{"formula": "orthorhombic Mg2 N3 V1", "sg": "Cmc2_1", "xc": "HSE06", "κ_lat (a axis, 300 K, HSE06 BTE) [W/(m K)]": 29.67, "lattice contribution to the thermal conductivity along b at room temperature (Boltzmann transport, HSE06 hybrid functional) [W/(m K)]": 35.36, "HSE06 lattice thermal conductivity κ_lat in the c direction at room temperature from the phonon Boltzmann equation [W/(m K)]": 36.60, "thermal-conductivity-weighted median phonon mean free path at room temperature from HSE06 BTE calculations [nm]": 86.5, "κ_L,avg (300 K, isotopically pure, BTE, HSE06) [W/(m K)]": 34.85, "four-phonon scattering fraction for heat-carrying phonons at room temperature (BTE, HSE06) [%]": 3.1}
{"formula": "monoclinic Os1 Ta1 Ti4(310)", "sg": "C2/m", "xc": "r2SCAN", "surface energy per unit area [J m⁻²]": 2.30}
{"formula": "tetragonal Be1 Li2 S4 Si1", "sg": "I-4", "xc": "r2SCAN+rVV10", "formation enthalpy [eV/atom]": -1.23}
{"formula": "tetragonal Ac1 Ge2(103)", "sg": "I4_1/amd", "xc": "r2SCAN", "surface energy per unit area [J m⁻²]": 0.67}
{"formula": "orthorhombic N4 Sc1 Ti3(010)", "sg": "Cmmm", "xc": "r2SCAN", "surface energy per unit area [J m⁻²]": 1.45}
{"formula": "tetragonal Cd4 S2 Se1 Te1", "sg": "I-42m", "xc": "Boltzmann equation in r2SCAN", "coherence fraction κ_C/(κ_P + κ_C) at room temperature from r2SCAN BTE calculations [%]": 1.58, "highest-to-lowest directional ratio of lattice thermal conductivity κ_l at room temperature obtained by solving the BTE with r2SCAN force constants": 1.08, "κ_lat along the lowest-conductivity axis (T = 300 K, BTE, r²SCAN) [W/(m K)]": 4.95, "mode-averaged phonon linewidth normalized by frequency at room temperature with the r2SCAN meta-GGA [%]": 2.0, "BTE-calculated mean phonon thermal conductivity κ_ph at room temperature using the r²SCAN functional [W/(m K)]": 5.22}
{"formula": "tetragonal Ag2 Ga1 In1 Te4", "sg": "I-4", "xc": "HSE06", "calculated minimum direct band gap [eV]": 1.08, "calculated band gap with SOC [eV]": 0.85, "measured": "AgGa0.5In0.5Te2 (alloy, I-42d): band gap 1.14 eV (film, optical absorption), band gap 1.12 eV (film, 295 K, optical absorption edge)"}
{"formula": "tetragonal Gd2 Os1", "sg": "I4/mmm", "xc": "r2SCAN+rVV10", "volume [Å^3/atom]": 25.6}
{"formula": "Ca4Sb2Te", "sg": "I-42d", "xc": "r2SCAN", "volume [Å^3/atom]": 30.4}
{"formula": "orthorhombic Cs2 Mn1 Sn1 Te4", "sg": "Fddd", "xc": "r2SCAN+rVV10", "frequency of the lowest-lying optical mode [1/cm]": 20}
{"formula": "orthorhombic As1 Co1 Rh1(112)", "sg": "Pnma", "xc": "r2SCAN", "surface energy per unit area [J m⁻²]": 1.32}
{"formula": "orthorhombic Ca3 Ga4 O9(110)", "sg": "Cmm2", "xc": "r2SCAN", "ionization potential [eV]": 5.90}